We ran PET-OMAD-S (machine-learned potential) on Al2IrLi (Fm-3m) and found that its shear modulus (Hill average) is 54.99 GPa, its Young's modulus (Hill average) is 144.7 GPa, its elastic constant C11 is 158.8 GPa, its elastic constant C12 is 116.5 GPa, its elastic constant C44 is 102.1 GPa and its Poisson's ratio (Hill average) is 0.315.
We ran DFT (PBEsol) on Ca2Sb (I4/mmm) and found that its shear modulus (Hill average) is 27.97 GPa, its Young's modulus (Hill average) is 67.24 GPa, its elastic constant C11 is 66.56 GPa, its elastic constant C12 is 18.34 GPa, its elastic constant C13 is 19.22 GPa and its elastic constant C33 is 96.97 GPa.
When In2Si2O7 (C2/m) is calculated with DFT (PBEsol), the shear modulus (Hill average) is 63.27 GPa, the Young's modulus (Hill average) is 167.9 GPa, the highest zone-centre vibration of the computed cell is 1131 cm⁻¹, the Poisson's ratio (Hill average) is 0.327, the longitudinal speed of sound in a polycrystal is 7.026 km/s and the transverse speed of sound in a polycrystal is 3.564 km/s.
We ran DFT (PBE) on B1 LaP and found that its shear modulus (Hill average) is 45.20 GPa, its Young's modulus (Hill average) is 112.1 GPa, its elastic constant C11 is 161.9 GPa, its elastic constant C12 is 26.97 GPa, its elastic constant C44 is 34.39 GPa and its Poisson's ratio (Hill average) is 0.240.
We ran PET-MAD-S 1.6 (machine-learned potential) on ordered AlAs0.25P0.75 (P-4m2) and found that its shear modulus (Hill average) is 45.80 GPa, its Young's modulus (Hill average) is 114.5 GPa, its elastic constant C11 is 146.4 GPa, its elastic constant C12 is 26.45 GPa, its elastic constant C13 is 55.80 GPa and its elastic constant C33 is 117.0 GPa.
When MoRu3 (Pm-3m) is calculated with CHGNet 0.3.0 (machine-learned potential), the shear modulus (Hill average) is 34.91 GPa, the Young's modulus (Hill average) is 100.4 GPa, the elastic constant C11 is 285.8 GPa, the elastic constant C12 is 260.3 GPa, the elastic constant C13 is 259.4 GPa and the elastic constant C33 is 284.4 GPa.
We ran DFT (PBEsol) on 2H-ZnS ([0001] axis strained uniaxially by -1%) and found that its shear modulus (Hill average) is 33.63 GPa, its Young's modulus (Hill average) is 88.59 GPa, its elastic constant C11 is 127.4 GPa, its elastic constant C12 is 61.79 GPa and its elastic constant C13 is 49.46 GPa. Measurements on unstrained ZnS (P63mc) find a shear modulus of 33.3 GPa (single crystal), a Young's modulus of 87.3 GPa (single crystal), a C11 of 131.2 GPa and a C12 of 59 GPa (single crystal, ultrasonic). Measurements on unstrained ZnS (wurtzite (2H), P63mc) find a C13 of 45 GPa (single crystal, 298 K).
When ordered RbI0.25Br0.75 (Pm-3m) is calculated with PET-OMAD-S (machine-learned potential), the shear modulus (Hill average) is 6.46 GPa, the Young's modulus (Hill average) is 16.67 GPa, the highest zone-centre vibration of the computed cell is 104.5 cm⁻¹, the energy of mixing from RbI and RbBr in the Fm-3m structure is 12.39 meV/atom, the Poisson's ratio (Hill average) is 0.290 and the longitudinal speed of sound in a polycrystal is 2.511 km/s.
When Nb3TiC4 (Pm-3m) is calculated with PET-OMAD-S (machine-learned potential), the shear modulus (Hill average) is 151.4 GPa, the Young's modulus (Hill average) is 381.6 GPa, the highest zone-centre vibration of the computed cell is 597.2 cm⁻¹, the energy of mixing from TiC and NbC in the Fm-3m structure is -25.90 meV/atom, the Poisson's ratio (Hill average) is 0.260 and the longitudinal speed of sound in a polycrystal is 8.039 km/s.
We ran PET-OMAD-S (machine-learned potential) on cubic BP and found that its shear modulus (Hill average) is 134.1 GPa, its Young's modulus (Hill average) is 314.1 GPa, its elastic constant C11 is 300.7 GPa, its elastic constant C12 is 88.82 GPa, its elastic constant C44 is 156.9 GPa and its Poisson's ratio (Hill average) is 0.172. Measurements on it find a shear modulus of 136 GPa, a Young's modulus of 324 GPa, a C11 of 315 GPa (cubic, single crystal, 298 K), a C12 of 100 GPa (zincblende, 298 K, Brillouin scattering), a C44 of 190 GPa (single crystal, picosecond interferometry at room temperature) and a Poisson's ratio of 0.19.
When Pb3MgSe4 (Pm-3m) is calculated with PET-OMAD-S (machine-learned potential), the shear modulus (Hill average) is 25.55 GPa, the Young's modulus (Hill average) is 65.65 GPa, the highest zone-centre vibration of the computed cell is 102.9 cm⁻¹, the Poisson's ratio (Hill average) is 0.285, the longitudinal speed of sound in a polycrystal is 3.377 km/s and the transverse speed of sound in a polycrystal is 1.852 km/s.
When rock-salt NaCl (Fm-3m) is calculated with PET-OMAD-S (machine-learned potential), the shear modulus (Hill average) is 15.34 GPa, the Young's modulus (Hill average) is 38.25 GPa, the elastic constant C11 is 53.77 GPa, the elastic constant C12 is 10.94 GPa, the elastic constant C44 is 12.23 GPa and the highest zone-centre vibration of the computed cell is 181.1 cm⁻¹. In the lab, it shows a shear modulus of 14.9 GPa (halite, isotropic polycrystal average), a Young's modulus of 40 GPa (polycrystal, hot forged), a C11 of 49.47 GPa (cubic, single crystal, 298 K), a C12 of 12.6 GPa (single crystal) and a C44 of 12.6 GPa (single crystal, 298 K, adiabatic).
We ran DFT (PBEsol) on rock-salt SrS (Fm-3m) and found that its shear modulus (Hill average) is 34.62 GPa, its Young's modulus (Hill average) is 85.38 GPa, its elastic constant C11 is 123.1 GPa, its elastic constant C12 is 18.38 GPa, its elastic constant C44 is 26.09 GPa and its Poisson's ratio (Hill average) is 0.233.
We ran DFT (PBEsol) on cristobalite-type BPO4 (I-4) and found that its shear modulus (Hill average) is 59.65 GPa, its Young's modulus (Hill average) is 132.5 GPa, its elastic constant C11 is 144.4 GPa, its elastic constant C12 is -37.96 GPa and its elastic constant C13 is 43.67 GPa.
We ran PET-OMAD-S (machine-learned potential) on Bi2Sr2Ca (P-3m1) and found that its shear modulus (Hill average) is 12.76 GPa, its Young's modulus (Hill average) is 33.39 GPa, its elastic constant C11 is 47.17 GPa, its elastic constant C12 is 25.59 GPa, its elastic constant C13 is 20.12 GPa and its elastic constant C33 is 38.56 GPa.
When Nb2BAs (P63/mmc) is calculated with PET-OMAD-S (machine-learned potential), the shear modulus (Hill average) is 112.5 GPa, the Young's modulus (Hill average) is 279.6 GPa, the elastic constant C11 is 283.4 GPa, the elastic constant C12 is 99.83 GPa, the elastic constant C13 is 139.1 GPa and the elastic constant C33 is 316.7 GPa.
We ran PET-OMat-S (machine-learned potential) on TiHf2CN2 (P-3m1) and found that its shear modulus (Hill average) is 163.6 GPa, its Young's modulus (Hill average) is 401.7 GPa, its elastic constant C11 is 458.5 GPa, its elastic constant C12 is 137.2 GPa, its elastic constant C13 is 142.3 GPa and its elastic constant C33 is 449.3 GPa.
When ordered Sc0.75Ga0.25N (I4/mmm) is calculated with PET-OMAD-S (machine-learned potential), the shear modulus (Hill average) is 146.7 GPa, the Young's modulus (Hill average) is 353.6 GPa, the elastic constant C11 is 373.4 GPa, the elastic constant C12 is 94.85 GPa, the elastic constant C13 is 122.3 GPa and the elastic constant C33 is 377.4 GPa.
When AlRu2Si (P4/mmm) (1/1 superlattice) is calculated with DFT (PBEsol), the shear modulus (Hill average) is 129.5 GPa, the Young's modulus (Hill average) is 331.1 GPa, the Drude plasma energy (mean over directions) is 6.552 eV, the Drude plasma energy (in the basal plane) is 6.692 eV, the Drude plasma energy (along c) is 6.264 eV and the resistivity times mean free path, ρλ (mean over directions) is 9.168 10⁻¹⁶ Ω m².
We ran PET-OMAD-S (machine-learned potential) on fluorite CdF2 and found that its shear modulus (Hill average) is 28.43 GPa, its Young's modulus (Hill average) is 78.27 GPa, its elastic constant C11 is 175.2 GPa, its elastic constant C12 is 71.22 GPa, its elastic constant C44 is 18.52 GPa and its highest zone-centre vibration of the computed cell is 389.1 cm⁻¹. In experiments on CdF2 (Fm-3m), the shear modulus is 33 GPa, the C11 is 186 GPa (fluorite, single crystal, 300 K, ultrasonic), the C12 is 66.7 GPa and the C44 is 21.8 GPa (cubic).
When Pt2Ti2GeSi (P-4m2) is calculated with PET-OMAD-S (machine-learned potential), the shear modulus (Hill average) is 63.88 GPa, the Young's modulus (Hill average) is 169.6 GPa, the elastic constant C11 is 261.3 GPa, the elastic constant C12 is 95.96 GPa, the elastic constant C13 is 134.7 GPa and the elastic constant C33 is 221.8 GPa.
We ran MACE-MPA-0 (machine-learned potential) on TaNbC2 (P-3m1) and found that its shear modulus (Hill average) is 148.4 GPa, its Young's modulus (Hill average) is 386.5 GPa, its elastic constant C11 is 490.4 GPa, its elastic constant C12 is 198.1 GPa, its elastic constant C13 is 241.4 GPa and its elastic constant C33 is 622.8 GPa.
We ran DFT (PBEsol) on RhAl (R-3m) and found that its shear modulus (Hill average) is 112.0 GPa, its Young's modulus (Hill average) is 286.0 GPa, its elastic constant C11 is 368.0 GPa, its elastic constant C12 is 140.4 GPa, its elastic constant C13 is 132.4 GPa and its elastic constant C33 is 373.1 GPa.
We ran PET-MAD-S 1.6 (machine-learned potential) on Si5Sn (R32) and found that its shear modulus (Hill average) is 15.16 GPa, its Young's modulus (Hill average) is 42.25 GPa, its elastic constant C11 is 75.80 GPa, its elastic constant C12 is 47.70 GPa, its elastic constant C13 is 80.58 GPa and its elastic constant C33 is 140.0 GPa.
When rock-salt CaO is calculated with DFT (PBE), the shear modulus (Hill average) is 75.50 GPa, the Young's modulus (Hill average) is 182.9 GPa, the elastic constant C11 is 204.1 GPa, the elastic constant C12 is 56.41 GPa, the elastic constant C44 is 76.63 GPa and the highest zone-centre vibration of the computed cell is 382.0 cm⁻¹. Experiment gives it a shear modulus of 81.12 GPa (rock salt, 298 K, Hill average of single-crystal constants, pulse ultrasonics), a Young's modulus of 200 GPa (ceramic), a C11 of 223 GPa (NaCl type, single crystal, 298 K, adiabatic), a C12 of 59 GPa (NaCl type, single crystal, 298 K) and a C44 of 80.6 GPa (cubic).
We ran PET-OMat-S (machine-learned potential) on TaTiN2 (P-6m2) and found that its shear modulus (Hill average) is 148.2 GPa, its Young's modulus (Hill average) is 381.6 GPa, its elastic constant C11 is 561.5 GPa, its elastic constant C12 is 195.1 GPa, its elastic constant C13 is 152.4 GPa and its elastic constant C33 is 570.4 GPa.
We ran DFT (PBEsol) on ordered In0.5Al0.5Sb (P-4m2) and found that its shear modulus (Hill average) is 24.49 GPa, its Young's modulus (Hill average) is 62.85 GPa, its elastic constant C11 is 86.08 GPa, its elastic constant C12 is 22.30 GPa and its elastic constant C13 is 37.02 GPa.
We ran MACE-MPA-0 (machine-learned potential) on Ga2BAs2Sb (I-4m2) and found that its shear modulus (Hill average) is 25.71 GPa, its Young's modulus (Hill average) is 68.07 GPa, its elastic constant C11 is 88.76 GPa, its elastic constant C12 is 35.01 GPa, its elastic constant C13 is 59.87 GPa and its elastic constant C33 is 114.4 GPa.
When inverse perovskite InTi3N is calculated with DFT (PBEsol), the shear modulus (Hill average) is 33.88 GPa, the Young's modulus (Hill average) is 95.21 GPa, the elastic constant C11 is 192.4 GPa, the elastic constant C12 is 154.1 GPa, the elastic constant C44 is 49.67 GPa and the Poisson's ratio (Hill average) is 0.405.
When B20 AlPt (P2_13) (pressurized to 5 GPa) is calculated with PET-OMAD-S (machine-learned potential), the shear modulus (Hill average) is 78.78 GPa, the Young's modulus (Hill average) is 209.9 GPa, the elastic constant C11 is 323.5 GPa, the elastic constant C12 is 150.7 GPa, the elastic constant C44 is 74.07 GPa and the Poisson's ratio (Hill average) is 0.332.
When alpha-GeTe ((0001) in-plane biaxial strain of -2.4%) is calculated with DFT (PBEsol), the shear modulus (Hill average) is 34.66 GPa, the Young's modulus (Hill average) is 83.16 GPa, the elastic constant C11 is 107.4 GPa, the elastic constant C12 is 19.55 GPa, the elastic constant C13 is 29.82 GPa and the elastic constant C33 is 56.28 GPa. Measurements on unstrained GeTe (R3m) find a shear modulus of 20 GPa (resonant ultrasound spectroscopy at room temperature) and a Young's modulus of 50.9 GPa (resonant ultrasound spectroscopy at room temperature).
When Na3OI (Pm-3m) is calculated with DFT (PBEsol), the shear modulus (Hill average) is 22.19 GPa, the Young's modulus (Hill average) is 54.09 GPa, the elastic constant C11 is 59.87 GPa, the elastic constant C12 is 18.12 GPa and the elastic constant C44 is 23.12 GPa.